Computed values

1. In$_6$Rb (I4/mmm, No. 139): the learned potential PET-MAD, at its own relaxed structure and not DFT's MLIP-relaxed volume 32.34 Å³ per atom, ML-potential energy of formation for structures optimised with the same potential -0.071 eV atom⁻¹, ΔE$_{MLIP}$ vs. competing phases (all phases MLIP-relaxed) 118 meV atom⁻¹
2. ZnNiCaSi$_2$ (I$\bar{4}$m2, No. 119), pair: Ni Zn: PET-OMATPES, in a cluster expansion on structures that the potential relaxed and DFT didn't antisite fraction at 1000 K from an MLIP-based cluster expansion 50 %, ordering energy from an MLIP-based cluster expansion -23 meV atom⁻¹
3. SnYbGe (Cmcm, No. 63): r2SCAN lowest principal resistivity ρ$_{min}$ at 300 K (phonon scattering only) 16.51 μΩ·cm, ρ$_{max}$/ρ$_{min}$ over crystal directions 3.11, r2SCAN electron-phonon resistivity at 77 K in the Ziman approximation 5.04 μΩ·cm, r2SCAN relative temperature coefficient of the electron-phonon resistivity, d(ln ρ)/dT, at 300 K 0.343 % per K, Drude relaxation time at 300 K (r2SCAN) 9.2 fs, Drude plasma frequency calculated with r2SCAN 4.73 eV
4. Bi$_2$LaO$_4$Cl (P4/mmm, No. 123): G0W0 with spin-orbit coupling calculated band gap E$_g$ 2.40 eV; vs measured: Bi2LaO4Cl (P21/c): band gap = 2.79 eV (powder, optical absorption edge)
5. CdMgCa (P$\bar{6}$m2, No. 187): r2SCAN heat of formation -0.22 eV atom⁻¹
6. stannous tungstate (SnWO$_4$) (I4$_1$/a, No. 88): r2SCAN (remark: without LO-TO splitting) highest-frequency Γ mode without LO–TO splitting 900 cm⁻¹; vs measured: SnWO4 (Pnna): highest zone-centre phonon = 778 cm⁻¹ (powder, micro-Raman spectroscopy)
7. Li2YF5 (Pmmn): LDA magnetic moment 0.00 μB per atom
8. Ca3Tb2Si3O12 (Ia-3d): PBEsol mass per unit volume 4.81 g/cm3
9. ordered CdSe$_{0.5}$S$_{0.5}$ (Pmc2$_1$, No. 26): HSE06 heat of formation -0.76 eV atom⁻¹
10. RuZrGe (P$\bar{6}$2m, No. 189): r2SCAN average volume per atom 16.5 Å³ per atom
11. CaTi2O4-type magnesium chromite: r2SCAN+U heat of formation -2.52 eV atom⁻¹; vs measured: MgCr2O4 (Fd-3m): formation enthalpy = -2.641 eV/atom (298.15 K, assessed experimental thermochemistry)
12. OsBaNaH$_7$ (C222$_1$, No. 20): r2SCAN magnetic moment 0.00 μB per atom
13. Sr3Ca (Pm-3m): PBEsol with the coupling to phonons electronic specific heat coefficient γ 18.51 mJ/(mol K²)
14. HgCa$_2$ (Pnma, No. 62): r2SCAN magnetic moment 0.00 μB per atom
15. RaBa3N (Cmcm): r2SCAN average volume per atom 54.4 Å³ per atom
16. filled skutterudite LaOs4P12 (Im-3): a learned potential, at 300 K with vibrations, on a structure that the potential relaxed and DFT didn't volume at 300 K from a machine-learned potential including vibrational effects 15.59 Å³ per atom
17. ScHfI6 (P-31m): r2SCAN+rVV10, from the Fermi surface average plasma frequency 1.74 eV
18. (10$\bar{1}$0)-oriented Al$_3$Pd$_2$Pr surface (P6/mmm, No. 191): r2SCAN surface formation energy 1.39 J/m^2
19. hafnium(IV) selenide (HfSe$_2$) (R$\bar{3}$m, No. 166): r2SCAN+D4 mass per unit volume 7.06 g/cm3, energy above the convex hull of competing phases 6 meV atom⁻¹; vs measured: HfSe2 (P-3m1): density = 7.46 g/cm³
20. bismuth(I) chloride (BiCl) (C2/m, No. 12): r2SCAN+rVV10 average volume per atom 31.2 Å³ per atom
21. Ti$_8$Nd$_8$O$_{19}$Se$_9$ (P4/mmm, No. 123): r2SCAN, of the electrons alone, at long wavelengths refractive index 2.674, refractive index anisotropy (Δn) 0.166
22. AuSbTe (C2/c, No. 15): r2SCAN mass per unit volume 8.70 g/cm3, cohesive energy E$_c$ 2.88 eV atom⁻¹
23. Co$_3$PaB$_2$ (P6/mmm, No. 191): PBEsol mass per unit volume 11.20 g/cm3, electronic DOS g(E$_F$) 0.69 per eV per atom
24. PdHgCl$_6$ (R$\bar{3}$c, No. 167): HSE06 calculated band gap E$_g$ 1.95 eV